Calculated properties

NaCaInF6 in P3; PET-MAD-S 1.6 (machine-learned potential); volume 12 Å³/atom
BaP2O4H4 in Ccce, -0.5% uniaxial strain along [001]; BLYP+D3(BJ) (remark: doubtful: it relaxed to a cell whose proportions differ from the given one's by over 8%); volume 12 Å³/atom; vs experiment: unstrained BaP2O4H4 (Ccce): volume 13.64 Å³/atom (296 K, diffraction)
TiPt2S6 in R-3; rev-vdW-DF2; volume 19 Å³/atom
C4H3F2N in Pbca; rVV10; volume 10 Å³/atom; vs experiment: volume 10.40 Å³/atom (120 K, diffraction)
ZrTiSnS6 in P3m1; rev-vdW-DF2; volume 21 Å³/atom
TiTa2NiAl8 in Pmm2; PBEsol; volume 15 Å³/atom
Ni6SiGe in P4/mmm, -1% [100] uniaxial strain; r²SCAN; volume 11 Å³/atom
Co5Ag3 in Pmm2; r²SCAN; volume 14 Å³/atom
Ag2HgPbS2Te2 in C2; MACE-MPA-0 (machine-learned potential); volume 31 Å³/atom
1T-PtS2, biaxially strained by +2% in the (10-10) plane; rVV10; volume 20 Å³/atom; vs experiment: unstrained PtS2 (P-3m1): volume 18.26 Å³/atom (diffraction)
Nb3HfO8 in Pmmm, +2% [100] uniaxial strain; r²SCAN; volume 12 Å³/atom
Sc3InO in Pm-3m, +0.5% [111] uniaxial strain; LAK; volume 18 Å³/atom